Computed values

At the r2SCAN level, HfMgAs₂ (space group #12) shows an a of 6.663 Å, a cell parameter along the b axis of 3.846 Å, a c lattice constant of 6.780 Å, a mass density of 7.134 g cm⁻³, an average nearest-neighbor distance of 2.727 Å and an average bond length from As to its 6 closest atoms of 2.738 Å.

According to PBEsol, Sn₂BaGe₂ (space group #139) has an a of 4.906 Å, a c lattice constant of 11.47 Å, a mass density of 6.253 g cm⁻³ and an average nearest-neighbor distance of 2.964 Å.

According to r2SCAN, InGa5ScSb7 (space group R3m) has an a of 4.408 Å, a c lattice constant of 76.67 Å, a mass density of 5.254 g cm⁻³ and an average nearest-neighbor distance of 2.690 Å.

At the r2SCAN level, AlBN₂ (space group #160) shows an a of 2.848 Å, a c lattice constant of 27.90 Å, a mass density of 3.347 g cm⁻³, an average nearest-neighbor distance of 1.653 Å, a shortest center-to-vertex distance in the Al coordination polyhedron of 1.799 Å and a longest Al–neighbour distance in the first coordination sphere of 1.875 Å.

According to PBEsol, Gd2MnFe2 (space group Immm) has an a of 3.736 Å, a cell parameter along the b axis of 5.083 Å, a c lattice constant of 8.943 Å, a mass density of 9.407 g cm⁻³, an average nearest-neighbor distance of 2.503 Å and a shortest center-to-vertex distance in the Gd coordination polyhedron of 2.861 Å.

According to r2SCAN, IrPb (space group P63/mmc) has an a of 4.141 Å, a c lattice constant of 5.661 Å, a mass density of 15.78 g cm⁻³, an average nearest-neighbor distance of 2.778 Å and an average bond length from Pb to its 6 closest atoms of 2.778 Å. Measurements on IrPb (P63/mmc) find a = 3.993, c = 5.566 Å (NiAs type, 298 K).

At the PBEsol level, D019 GaFe₃ (uniaxial strain ∥ [0001]: -0.8%) shows an a of 5.102 Å, a c lattice constant of 4.079 Å, a mass density of 8.570 g cm⁻³, an average nearest-neighbor distance of 2.472 Å, a shortest center-to-vertex distance in the Fe coordination polyhedron of 2.445 Å and a longest Fe–neighbour distance in the first coordination sphere of 2.656 Å.

According to HSE06, Sr₂Ba₂P₂O (space group #139) (-1% (001) biaxial strain) has an a of 4.815 Å, a c lattice constant of 16.86 Å, a mass density of 4.484 g cm⁻³, an average nearest-neighbor distance of 2.801 Å, a shortest center-to-vertex distance in the Sr coordination polyhedron of 2.408 Å and a longest Sr–neighbour distance in the first coordination sphere of 2.408 Å.

At the r2SCAN level, 1T-palladium ditelluride (uniaxial strain ∥ [112̄0]: -1%) shows an a of 4.068 Å, a c lattice constant of 5.279 Å, a mass density of 7.989 g cm⁻³, an average nearest-neighbor distance of 2.715 Å, a shortest center-to-vertex distance in the Te coordination polyhedron of 2.715 Å and a longest Te–neighbour distance in the first coordination sphere of 2.716 Å. Experiment gives unstrained PdTe2 (CdI2 type, P-3m1) a density of 8.29 g/cm³ (polycrystal). Experiment gives unstrained PdTe2 (P-3m1) a = 4.03, c = 5.12 Å.

At the r2SCAN+rVV10 level, PbAt₂ (space group #186) (uniaxial strain ∥ [112̄0]: +2.4%) shows an a of 4.610 Å, a c lattice constant of 14.43 Å, a mass density of 7.726 g cm⁻³, an average nearest-neighbor distance of 3.311 Å, a shortest center-to-vertex distance in the Pb coordination polyhedron of 3.311 Å and a longest Pb–neighbour distance in the first coordination sphere of 3.322 Å.

At the r2SCAN level, InSr₂NaI₂Br₄ (space group #1) (0.5 GPa) shows an a of 7.685 Å, a cell parameter along the b axis of 8.022 Å, a c lattice constant of 8.204 Å, a mass density of 3.831 g cm⁻³, an average nearest-neighbor distance of 3.048 Å and a shortest center-to-vertex distance in the Br coordination polyhedron of 2.929 Å.

At the r2SCAN level, TaNbAs2P2 (space group Cm) shows an a of 9.119 Å, a cell parameter along the b axis of 3.354 Å, a c lattice constant of 7.678 Å, a mass density of 7.881 g cm⁻³, an average nearest-neighbor distance of 2.521 Å and a lattice parameter β (conventional cell) of 119.4 °.

According to r2SCAN, NaNCO (space group R-3) (at 4 GPa) has an a of 14.71 Å, a c lattice constant of 5.698 Å, a mass density of 1.820 g cm⁻³, an average nearest-neighbor distance of 1.457 Å and a ⟨d⟩ from the Na site to its 2 NNs of 2.262 Å.

At the r2SCAN level, Sc2In2AlN5 (space group R3m) (at 8 GPa) shows an a of 3.144 Å, a c lattice constant of 38.13 Å, a mass density of 6.360 g cm⁻³, an average nearest-neighbor distance of 2.190 Å, a shortest center-to-vertex distance in the In coordination polyhedron of 2.267 Å and a longest In–neighbour distance in the first coordination sphere of 2.296 Å.

According to r2SCAN+D3(BJ), TaSe2 (space group R-3m) has an a of 3.481 Å, a c lattice constant of 19.25 Å, a mass density of 8.356 g cm⁻³, an average nearest-neighbor distance of 2.590 Å and an average bond length from Ta to its 6 closest atoms of 2.590 Å. Experimentally, it has a = 3.428, c = 19.1 Å (3R, phase reported at Ta excess x 0.03-0.25) and a density of 8.593 g/cm³ (CdCl2 type, powder, X-ray density).

According to r2SCAN, zinc blende gallium arsenide (uniaxial strain ∥ [111]: +2.4%) has an a of 5.698 Å, a mass density of 5.195 g cm⁻³, an average nearest-neighbor distance of 2.459 Å, a shortest center-to-vertex distance in the As coordination polyhedron of 2.459 Å, a longest As–neighbour distance in the first coordination sphere of 2.492 Å and a strain averaged over the two transverse directions of -0.387 %. Experiment gives unstrained GaAs (cubic zinc blende, F-43m) a = 5.653 Å (XRD peak at bulk reference position). Experiment gives unstrained GaAs (zincblende, F-43m) a density of 5.316 g/cm³ (300 K).